r2SCAN meta-GGA run on L12 Ni3Pt [Pm-3m] finished: density of states within about 0.2 eV of the Fermi energy = 1.201 states/eV per atom, spin polarization ratio near the Fermi energy = -75.33 %, max. atomic spin moment m_s = 0.900 μ_B
DFT (PBEsol) run on monoclinic Sc6YN7 [C2/m], -2% (010) biaxial strain finished: energy difference ΔE with respect to the unstrained lattice = 14.40 meV atom⁻¹, half-trace of the in-plane stress tensor (compression negative) = -9.948 GPa
DFT (PBEsol) run on monoclinic Al4Cu3LiO8 [C2], -0.5% (010) biaxial strain finished: longest Cu–neighbour distance in the first coordination sphere = 1.924 Å, ε_zz (z normal to the (010) plane) = 0.605 %
PBE+D4 run on tetragonal GaCuBaP2 [I-4m2] (remark: doubtful) finished: density of states within about 0.2 eV of the Fermi energy = 0.104 states/eV per atom
PET-MAD-S 1.6 (machine-learned potential) run on TaWMo2C4 [P-6m2] finished: lowest zone-centre optic mode frequency (negative when imaginary) = 86.59 cm⁻¹
HSE06@PBE run on trigonal ordered Ga0.5Al0.5Sb [P3m1], +1.5% [1-100] uniaxial strain, lateral dimensions fixed finished: calculated energy gap = 0.67 eV
DFT (PBEsol) run on stishovite (SiO2) [P42/mnm] finished: V/N = 7.9 Å^3/atom [lab value: volume = 7.77 Å³/atom (diffraction)]
DFT (PBEsol) run on orthorhombic TiHfLaKO6 [Pmm2] (remark: doubtful) finished: hole effective mass (harmonic mean over directions) = 1.814 m_e
DFT (PBE) run on hexagonal AgYO2 [P6_3/mmc], +3.6% (0001) biaxial strain finished: unit-cell parameter a = 3.658 Å, unit-cell edge length c = 12.20 Å, calculated density = 5.375 g/cm³, average nearest-neighbor distance = 2.131 Å, minimum distance from Y to its nearest neighbors = 2.330 Å, longest Y–neighbour distance in the first coordination sphere = 2.330 Å
DFT (PBEsol) run on monoclinic MoW2Si6 [C2/m], +1.5% (001) biaxial strain finished: V/N = 13.7 Å^3/atom
DFT (PBEsol) run on tetragonal TiMgO3 [P4mm] (remark: doubtful: the cell is unstable against strain in DFT) finished: stiffness matrix element C11 = 174.5 GPa, stiffness matrix element C12 = 37.81 GPa, stiffness matrix element C13 = 47.39 GPa, stiffness matrix element C33 = 69.05 GPa, stiffness matrix element C44 = -155.0 GPa
DFT (PBE) run on MoWS2Se2, sheet, +0.75% in-plane biaxial strain finished: average nearest-neighbor distance = 2.463 Å, thickness between the outermost atoms = 3.363 Å, minimum distance from S to its nearest neighbors = 2.423 Å, longest S–neighbour distance in the first coordination sphere = 2.427 Å
DFT (PBE) run on orthorhombic PbMg [Pmma], -1.5% (001) biaxial strain (remark: doubtful) finished: density of states within about 0.2 eV of the Fermi energy = 0.406 states/eV per atom
DFT (PBE) run on rhombohedral Co3RuGeSi3 [R3], under uniaxial strain of -0.8% in the [11-20] direction finished: unit-cell edge length c = 8.042 Å, calculated density = 7.586 g/cm³, average nearest-neighbor distance = 2.346 Å, minimum distance from Ru to its nearest neighbors = 2.408 Å, longest Ru–neighbour distance in the first coordination sphere = 2.860 Å, mean lateral strain ε_lat = 0.235 %
MACE-MPA-0 (machine-learned potential) run on rhombohedral ordered Sc0.5Al0.5N [R-3m], +0.5% (10-10) biaxial strain finished: energy difference ΔE with respect to the unstrained lattice = 0.752 meV atom⁻¹, half-trace of the in-plane stress tensor (compression negative) = 2.389 GPa
DFT (PBE) run on Pt3Te2, sheet finished: unit-cell parameter a = 3.589 Å, average nearest-neighbor distance = 2.658 Å, thickness between the outermost atoms = 5.181 Å, minimum distance from Te to its nearest neighbors = 2.590 Å, longest Te–neighbour distance in the first coordination sphere = 2.760 Å